When lanthanum arsenate (I41/amd, #141) is calculated with DFT-PBEsol (remark: without LO-TO splitting), the top zone-centre optical mode is 827 cm^-1.
When Au2SrBa3O4I2 (Cm, #8) is calculated with DFT-r2SCAN, the volume is 28 Å³ per atom.
When NbNi3 (Pmmn) is calculated with DFT-PBEsol (remark: without LO-TO splitting), the top zone-centre optical mode is 271 cm^-1.
We ran DFT-r2SCAN on Al2Ga2N3P (P3m1, #156) (remark: without LO-TO splitting) and found that its top zone-centre optical mode is 746 cm^-1.
We ran DFT-r2SCAN on SnTiTe2Se2 (C2, #5) and found that its highest Gamma-point phonon wavenumber of the calculated cell is 344.9 cm^-1.
When Bi2Na3Rb2Cs (R-3m, #166) is calculated with DFT-r2SCAN, the me* is 0.10 m0.
When Zn2HgMgSe4 (I-42m, #121) is calculated with PET-OMat-S+D3(BJ) (machine-learned potential), the min. optical phonon freq. at Γ (imag. as negative) is 38.85 cm^-1, the average lattice thermal conductivity at 300 K is 2.530 W/mK, the lattice thermal conductivity κ⊥ (normal to c) at 300 K is 2.801 W/mK, the c-axis lattice thermal conductivity at 300 K is 1.989 W/mK and the orientation-averaged phonon thermal conductivity at 300 K for isotopically pure material is 2.568 W/mK.
We ran DFT-r2SCAN on WCd3N4 (I-42m, #121) (remark: without LO-TO splitting) and found that its top zone-centre optical mode is 886 cm^-1.
When Pb2CdI6 (P-31m) (-0.75% biaxial strain in the (0001) plane) is calculated with rev-vdW-DF2, the computed band-gap energy is 2.2 eV.
When Sc2SSe2 (Immm, #71) is calculated with DFT-PBEsol, the G_Hill is 36.18 GPa, the Young's modulus (Voigt–Reuss–Hill average) is 88.85 GPa, the Hill-averaged Poisson ratio is 0.228, the aggregate compressional wave velocity VP is 4.961 km s⁻¹ and the polycrystalline transverse sound velocity is 2.945 km s⁻¹.
When SnSi3 (C2/m, #12) is calculated with DFT-PBEsol, the volume is 23 Å³ per atom.
When HgZr2ScN (P4/mmm, #123) is calculated with DFT-r2SCAN, the D_calc is 8.266 g/cm³, the mean distance to the closest neighbouring atom is 2.412 Å, the a is 4.475 Å, the c-axis lattice parameter is 4.434 Å and the average nearest-neighbor distance at the 12-coordinate Hg site is 3.155 Å.
We ran DFT-HSE06 on TaAgCl6 (R-3, #148) (+0.75% (0001) biaxial strain) and found that its computed band-gap energy is 3.4 eV.
We ran DFT-r2SCAN on ZnAuRuZr (Pmmm, #47) (in the unit cell of ZrRuRhZn) and found that its DOS near EF (about ±0.2 eV) is 0.716 states/eV per atom, its mean Fermi velocity ⟨vF⟩ is 3.450 10⁵ m/s, its direction-averaged Drude plasma frequency is 4.812 eV and its bulk resistivity × MFP, directional mean is 9.986 10⁻¹⁶ Ω m².
When Zn2CdMgS3Se (Cm, #8) is calculated with LMBJ, the mh* (harmonic average over directions) is 0.645 m0.
When HgPd3 (I4/mmm, #139) (in the unit cell of Pd3In) is calculated with DFT-HSE06, the min. optical phonon freq. at Γ (imag. as negative) is 120.0 cm^-1.
When RhLa2 (R-3m, #166) is calculated with PET-OMat-S (machine-learned potential), the G_Hill is 10.45 GPa, the Young's modulus (Voigt–Reuss–Hill average) is 26.73 GPa, the stiffness matrix element C11 is 55.13 GPa, the stiffness matrix element C12 is 26.06 GPa, the stiffness matrix element C13 is 18.10 GPa and the stiffness matrix element C33 is 13.78 GPa.
We ran DFT-r2SCAN on calcium telluride (P63/mmc, #194) (under a pressure of 1.5 GPa, initially wurtzite-type) and found that its relative enthalpy ΔH (vs. NiAs-type) is 164.8 meV atom⁻¹.
When IrFe3 (Pm-3n, #223) is calculated with r2SCAN-L, the DOS near EF (about ±0.2 eV) is 0.574 states/eV per atom, the spin polarisation in the vicinity of the Fermi level is 23.24 % and the maximum spin magnetic moment on a single atom is 2.773 μB.
We ran DFT-PBEsol on TiCrSi3C5 (P3m1) (remark: without LO-TO splitting) and found that its top zone-centre optical mode is 815 cm^-1.
We ran MACE-MPA-0+D3(BJ) (machine-learned potential) on NbS2IBr (P-1, #2) and found that its formation energy per atom is -1.0 eV atom⁻¹.
When L12 Pt3Mn (+2% (111) biaxial strain, out-of-plane dimension fixed) is calculated with DFT-PBEsol, the DOS near EF (about ±0.2 eV) is 0.835 states/eV per atom, the mean Fermi velocity ⟨vF⟩ is 3.977 10⁵ m/s, the spin polarisation in the vicinity of the Fermi level is 25.47 %, the maximum spin magnetic moment on a single atom is 3.849 μB, the E(ε) − E(0) is 19.57 meV atom⁻¹ and the mean biaxial stress (tension positive) is 10.08 GPa. Experiment gives unstrained Pt3Mn (Pm-3m) an ordered moment of 3.6 μB (for Mn, 77 K, neutron diffraction with magnetization).
When lithium hexafluorostannate (P-31m, #162) is calculated with DD-r2SCANH, the computed lowest direct band-gap energy E_dir is 11.62 eV.
We ran DFT-PBEsol on SrPdAlSi2 (I-4m2) and found that its room-temperature resistivity is 17 μΩ cm.
When Ga3In2P2As3 (Imm2, #44) (-1% (001) biaxial strain) is calculated with PET-MAD-S 1.6 (machine-learned potential), the min. optical phonon freq. at Γ (imag. as negative) is 50.54 cm^-1.
When TiTa2Mo3 (Cmm2) is calculated with WC, the volume is 16 Å³ per atom.
When Ti2WZr (Fm-3m, #225) is calculated with MS0, the volume is 17 Å³ per atom.
When PtTiSi (F-43m, #216) (+1% (001) biaxial strain) is calculated with DD-RSH-CAM, the computed lowest direct band-gap energy E_dir is 2.432 eV.
We ran PET-OMat-S (machine-learned potential) on V2Ni5Pd (I4/mmm) and found that its compression modulus is 198 GPa.
When GaCuBeTe3 (Cm, #8) is calculated with DFT-r2SCAN (remark: without LO-TO splitting), the top zone-centre optical mode is 458 cm^-1.
When AsSeCl (P3m1, #156) (pressure: 1 GPa) is calculated with HSE06+D3, the a is 3.673 Å, the c-axis lattice parameter is 5.968 Å, the D_calc is 4.509 g/cm³, the mean distance to the closest neighbouring atom is 2.603 Å, the shortest bond length from Se to its first coordination sphere is 2.561 Å and the maximum first-shell Se–neighbour separation r_max is 2.561 Å.
We ran GW (G₀W₀@r2SCAN) on HgCd4Te5 (Imm2, #44) and found that its computed band-gap energy is 1.1 eV. Measurements on HgCd4Te5 (alloy, F-43m) find a band gap of 1.05 eV (300 K, optical transmission).